Simulation summary

| crystal | symmetry | case | functional | remark | result | experimental value |
|---|---|---|---|---|---|---|
| Rb3BAs2 | No. 15 | pressure: 1.5 GPa | r²SCAN | - | mean atomic volume 32.3 A^3/atom | Rb3BAs2 (C2/c) at ambient pressure: volume = 34.62 Å³/atom (diffraction) |
| CdSe | Fm-3m | +2% biaxial strain in the (001) plane, other dimensions held | HSE06 | doubtful | calculated minimum direct energy gap 1.700 eV | unstrained CdSe (wurtzite, P63mc): band gap = 1.75 eV (298 K) |
| InAlAsSb | No. 17 | - | MACE-MPA-0 (machine-learned potential) | - | lowest ω_opt(Γ) (< 0 if imaginary) 39.55 cm^-1 | - |
| Na2AlGaS4 | No. 82 | - | MS-PBEl | - | harmonic average of the effective mass of holes over crystal directions 0.838 m₀ | - |
| Cu2Fe2Te3S | No. 5 | - | AM05 | not the ground state | net magnetization 0.60 μB/atom | - |
| HfTi2Ga | No. 47 | - | PBEsol | - | lowest ω_opt(Γ) (< 0 if imaginary) 121.3 cm^-1; EPC constant λ 0.644; average distance an electron travels between collisions at 300 K 2.527 nm | - |
| beta-Ga2Se3 | Cc | +1.6% biaxial strain in the (001) plane, other dimensions held | r²SCAN | - | low-frequency dielectric constant 10.5 | - |
| Mn3Pt2 | No. 123 | - | PBEsol+DMFT | not the ground state | max. long-lived d moment (PM state) 3.852 Bohr magnetons; instantaneous d-shell moment (maximum over sites) 3.967 Bohr magnetons | - |
| In2Ga3N5 | No. 119 | - | AM05 | doubtful | harmonic average of the effective mass of holes over crystal directions 0.206 m₀ | - |
| K2Li4AsSb | Pmm2 | - | LDA | - | calculated minimum direct energy gap 0.592 eV | - |
| PbB2SnO6 | No. 148 | - | AK13 | - | harmonic average of the effective mass of holes over crystal directions 2.167 m₀ | - |
| BeHgMnSe3 | No. 44 | - | r2SCAN+rVV10 | not the ground state | net magnetization 0.83 μB/atom | - |
| Ti2VSi3 | No. 38 | under biaxial strain of +1.6% in the (100) plane, other dimensions fixed | r²SCAN | - | average DOS within approximately ±0.2 eV of the Fermi level 0.591 states/eV per atom; elastic strain energy 6.982 meV atom⁻¹; average in-plane stress (σxx + σyy)/2 (tensile > 0) 4.803 GPa | - |
| CuSiSbS | R3m | - | HSE06 | doubtful: it includes the strain energy of another functional's geometry | formation energy -0.25 eV per atom | - |
| MgScTiCSn | Pmmm | - | PBEsol | - | formation energy -0.51 eV per atom | - |
| CdAgBi | P63mc | on the lattice of SrAgBi | r²SCAN | - | average DOS within approximately ±0.2 eV of the Fermi level 0.244 states/eV per atom | - |
| BaMgCu | No. 129 | - | r2SCAN+rVV10+SOC | - | average DOS within approximately ±0.2 eV of the Fermi level 0.730 states/eV per atom | - |
| CaC2-type BaO2 | - | - | AM05 | - | harmonic average of the effective mass of holes over crystal directions 3.123 m₀ | - |
| GaBP2 | P-4m2 | at 4 GPa | evGW0@r2SCAN | - | calculated minimum direct energy gap 1.577 eV | - |
| C7Si | No. 160 | - | PET-OMat-S (machine-learned potential) | without LO-TO splitting | highest Γ-point phonon frequency 1260 cm^-1 | - |
| K3RbF4 | No. 65 | - | DD-RSH-CAM | - | calculated minimum direct energy gap 12.53 eV | - |
| SnGe | No. 187 | uniaxial strain ε = +0.75% along [0001] | r2SCAN+SOC | - | calculated bandgap 0.00 eV | - |
| GaScIn2N4 | No. 139 | pressure: 8 GPa | HSE06 | - | unit-cell edge length a 4.495 Å; lattice parameter c 8.790 Å; mass per unit volume 7.485 g/cm³; mean nearest-neighbour (NN) spacing 2.163 Å; average of the 6 shortest interatomic distances from the Ga site 2.195 Å | - |
| Cs2CaI4 | No. 139 | - | r²SCAN | - | unit-cell edge length a 6.130 Å; lattice parameter c 19.30 Å; mass per unit volume 3.726 g/cm³; mean nearest-neighbour (NN) spacing 3.300 Å; average I nearest-neighbor distance 3.095 Å | - |
| La4ZnIn | No. 123 | - | PBEsol | - | mean atomic volume 29.5 A^3/atom | - |
| Sn4Ge3Pb2Si | R3m | - | PBEsol | - | mean atomic volume 30.7 A^3/atom | - |
| AlTaO4 | I41md | - | r²SCAN | - | formation energy -3.17 eV per atom | - |
| Ga2AlP2As | No. 119 | - | PBEsol | - | incompressibility 81 GPa | - |
| BaSrAsI | No. 160 | - | r²SCAN | - | mean atomic volume 39.1 A^3/atom | - |
| WMo3S8 | No. 187 | sheared by +3.38% between the [1-100] and [0001] axes | r2SCAN+D3(BJ) | without LO-TO splitting | highest Γ-point phonon frequency 476 cm^-1 | - |
| Sr2FeO2F2 | No. 139 | - | BLYP | - | net magnetization 0.46 μB/atom | - |
| C3Si7 | R3m | - | PBEsol | - | mass per unit volume 2.941 g/cm³; mean nearest-neighbour (NN) spacing 1.996 Å; unit-cell edge length a 3.046 Å; lattice parameter c 49.03 Å; average of the 4 shortest interatomic distances from the C site 1.835 Å | - |